Simulation summary

Crystal	Space group	Case	Functional	Remark	Result	measured
SnO	Pmn2₁	-	rev-vdW-DF2	-	lowest ω_opt(Γ) (< 0 if imaginary) 95.85 1/cm	-
Li₅NCl₂	R3̄m	-	optB88-vdW	-	V/N 14.0 Å³/atom	-
K6NbSbSe8	R3	-	DFT-PBEsol	-	computed band gap 1.43 eV	-
Mn₃Ir₃Sn₂	P4mm	-	PET-OMat-S (machine-learned potential)	-	V/N 15.5 Å³/atom	-
ZrPtS₂Se₂	-	sheet, +1.5% in-plane uniaxial strain perpendicular to the shortest lattice vector	HSE06@PBE	doubtful	ionization potential (IP) 5.85 eV	-
ordered WS₀.₂₅Se₁.₇₅	P3m1	-	PBE0@PBE	-	computed band gap 1.80 eV	-
Co₂NiAl₆	P3̄m1	-	PET-OMat-S (machine-learned potential)	-	V/N 15.1 Å³/atom	-
TaNbC	P3m1	+2.4% uniaxial strain along [1-100], other dimensions held	DFT-PBE	-	electronic density of states near the Fermi level (within about 0.4 eV) 0.388 states/eV per atom; strain-induced change in total energy 10.41 meV/atom; uniaxial tensile stress (negative in compression) 9.711 GPa	-
Ba2TiTaO6	P4/mmm	-	DFT-PBE	doubtful: it includes the strain energy of another functional's geometry	ΔEf -2.98 eV per atom	-
clinopyroxene MgGeO3	C2/c	at 1.5 GPa	TPSS	-	effective mass of electrons 0.34 m0	-
Li4SrS2Br2	P4/mmm	-	SevenNet-0+D3(BJ) (machine-learned potential)	-	stiffness matrix element C44 8.93 GPa	-
RbLuF₄	R3̄m	-	DFT-PBEsol	doubtful	V/N 15.8 Å³/atom	-
OsSnTe	Pmn2₁	-	DFT-PBEsol	-	ΔEf 0.03 eV per atom	-
Co₄Ag₅Sn₃	P3m1	-	MACE-MPA-0 (machine-learned potential)	without LO-TO splitting	highest phonon wavenumber at q = 0 (without LO–TO splitting) 198 1/cm	-
Ti₃MoS₈	P6̄m2	cell parameters taken from W₃MoS₈	PBE+D3(BJ)	-	electronic density of states near the Fermi level (within about 0.4 eV) 0.276 states/eV per atom	-
HfSi₄C₅	I4̄	-	GFN1-xTB (tight binding)	without LO-TO splitting	highest phonon wavenumber at q = 0 (without LO–TO splitting) 723 1/cm	-
MnGa₂PbO₆	P6̄m2	-	revTPSS	-	net magnetic moment μ 0.40 μ_B/atom	-
Ba2ZrTiO6	P4/mmm	at 4 GPa	DFT-r2SCAN	doubtful	hole effective mass (harmonic mean over directions) 1.168 m0	-
PbNbCSn	P3m1	at 3 GPa	SCAN	-	electronic density of states near the Fermi level (within about 0.2 eV) 0.650 states/eV per atom; avg. Fermi velocity vF 3.741 10⁵ m/s	-
NiCo2S4	Fd-3m	-	LDA (VWN)	-	computed band gap 0.00 eV	band gap 0 eV (spinel, metallic, no gap)
Co	Fm-3m	-	DFT (LDA)	-	electronic density of states near the Fermi level (within about 0.2 eV) 1.302 states/eV per atom; avg. Fermi velocity vF 3.367 10⁵ m/s; VRH shear modulus G 127.6 GPa; E_Hill 330.9 GPa; stiffness matrix element C11 370.1 GPa; stiffness matrix element C12 221.7 GPa	Young's modulus 199.7 GPa (β (fcc), 298 K), C11 225 GPa (298 K), C12 160 GPa (298 K); Co (P63/mmc): shear modulus 80 GPa (298 K)
TiSiO4	Cmmm	+1% uniaxial strain along [001]	DFT-PBE	without LO-TO splitting	highest phonon wavenumber at q = 0 (without LO–TO splitting) 824 1/cm	-
VTaNb2N4	P4/mmm	-	DFT-PBE	-	electronic density of states near the Fermi level (within about 0.2 eV) 0.539 states/eV per atom; spin polarisation near the Fermi level 9.79 %; max. atomic spin moment ms 0.871 μB	-
ordered HgSe₀.₂₅Te₀.₇₅	I4̄2m	-	PET-MAD-S 1.6 (machine-learned potential)	-	VRH shear modulus G 11.84 GPa; E_Hill 32.34 GPa; stiffness matrix element C11 47.78 GPa; stiffness matrix element C12 35.95 GPa; stiffness matrix element C13 36.31 GPa; stiffness matrix element C33 47.61 GPa	-